At the r²SCAN+rVV10 level, Sr4SmAsS4 (I4/m) shows a density of 4.32 g/cm³ and an energy above competing phases of 60 meV/atom.

According to r²SCAN, triclinic SnPbCa₂Si₂O₁₀ (P1̄, no. 2) has a density of 5.11 g/cm³, an energy above competing phases of 9 meV/atom and a cohesive energy of 5.54 eV/atom.

According to r²SCAN, the tetragonal AgRhMg₂Sb₂ (1 1 0) surface (I4̄2d, no. 122) (remark: on (110), nearest to Rh) has a barrier to splitting gaseous H2 in r2SCAN of 0.11 eV and a transition-state energy for splitting H2 in r2SCAN of 0.11 eV.

At the HSE06, as a correction to r²SCAN+rVV10 level, the monoclinic Zn₂Cd₂Te₃Se (1 1 1̄) surface (C2, no. 5) shows an ionisation energy by HSE06 at the most stable face of 5.73 eV and an electron affinity by HSE06 of 3.87 eV.

According to HSE06, orthorhombic NiScP (Pnma, no. 62) has a theoretical band gap of 0.00 eV.

At the r²SCAN level, trigonal Hf₅Sc₂RbN₈ (P3̄m1, no. 164) shows a net moment of 0.00 μB/atom.

At the r²SCAN level, cubic Sn₈Ni₉Zr₈ (F4̄3m, no. 216) shows an energy of formation of -0.69 eV/atom.

At the r²SCAN level, cubic AgBiO₃ (silver bismuthate) (Im3̄, no. 204) shows a net moment of 0.00 μB/atom.

At the r²SCAN+rVV10 level, 2H-niobium(IV) telluride (P6₃/mmc, no. 194) (treated as non-magnetic) shows a volume of 26.7 Å³/atom. Measurements on NbTe2 (C2/m) find a volume of 26.20 Å³/atom (diffraction).

At the r²SCAN level, trigonal RuMgS₂ (P3̄m1, no. 164) shows an energy of formation of -0.88 eV/atom.

At the r²SCAN+U level, monoclinic Al₂FeAc₃O₉ (C2/m, no. 12) shows a density of 8.71 g/cm³ and an energy above competing phases of 8 meV/atom.

At the HSE06 level, monoclinic AlY₃O₆ (P2₁/c, no. 14) shows a theoretical band gap of 6.51 eV.

According to r²SCAN, RhTaO4 (P2/c) has a density of 8.58 g/cm³, an energy above competing phases of 10 meV/atom and a cohesive energy of 6.28 eV/atom.

At the HSEsol level, monoclinic Zn₁₆Cd₇Mg₈PoTe₃₂ (Cm, no. 8) (treated as non-magnetic) shows a volume of 30.9 Å³/atom.

According to r²SCAN, cubic Pt₉Ru₃Y₄ (Pm3̄m, no. 221) has a bulk modulus of 177 GPa.

At the r²SCAN level, orthorhombic GaZr₃N (Cmcm, no. 63) shows a density of 6.92 g/cm³, an energy above competing phases of -61 meV/atom, a cohesive energy of 6.13 eV/atom and a states at Fermi level of 0.52 per eV per atom.

According to r²SCAN+rVV10, the trigonal Cd₆Te₅S (011̄8) surface (P3m1, no. 156) has a surface energy of 0.37 J/m2.

At the r²SCAN level, Co15IrPt56 (Cm) shows a shear modulus of 90 GPa and a Young's modulus of 241 GPa.

At the r²SCAN level, the (111) surface of AlHfTaO6 (Pbcn) shows a surface energy of 1.43 J/m2.

According to r²SCAN, cubic Hf₄SrBa₃O₁₂ (Im3̄m, no. 229) has a volume of 14.4 Å³/atom.

At the r²SCAN level, a dilute Lu solute in Mo2C (Pbcn) shows a heat of solution of Lu on Mo's site of -0.35 eV, a heat of solution of Lu on Mo's site at saturation of 0.85 eV and a change of volume by one atom of Lu on Mo's site of 6.2 Å³.

According to vdW-DF-cx, rhombohedral Sr₃Ba₆Na₄Rb₂Te₁₂ (R3, no. 146) has a net moment of 0.00 μB/atom.

According to r²SCAN, the orthorhombic HfZnSr₂O₅ (0 1 1) surface (Ima2, no. 46) has a surface energy of 1.29 J/m2.

At the r²SCAN level, ZnAl2As2Te (Pca21) shows a volume of 24.6 Å³/atom.

According to PBEsol, monoclinic Mo₇HfN₁₂ (Cm, no. 8) has a shear modulus of 147 GPa and a Young's modulus of 366 GPa.

According to the study of a defect (r²SCAN, against HSE06's band edges), O vacancy in LiInO2 (C2/m) has a mid-gap formation energy of an O vacancy at the oxygen-poor limit of -0.85 eV.

According to r²SCAN, Rh2WO6 (I4/m) has a net moment of 0.00 μB/atom.

According to r²SCAN, hexagonal CuNi₇Ge₂Si₂ (P6̄2m, no. 189) has a density of 8.13 g/cm³, an energy above competing phases of 21 meV/atom, a cohesive energy of 4.82 eV/atom and a states at Fermi level of 0.16 per eV per atom.

At the r²SCAN level, ScHfN2 (R-3m) shows a net moment of 0.00 μB/atom.

At the r²SCAN level, monoclinic Ru₄Ag₄O₁₃ (P2/c, no. 13) shows a bulk modulus of 147 GPa.

According to r²SCAN, hexagonal Th₆Pr₄H₆Se₁₅ (P6₃/m, no. 176) has a density of 7.57 g/cm³ and an energy above competing phases of -13 meV/atom.

At the r²SCAN+rVV10 level, the hexagonal PtRbCs (101̄1) surface (P6₃/mmc, no. 194) (remark: perhaps lowered by a distortion) shows a surface energy of 0.35 J/m2.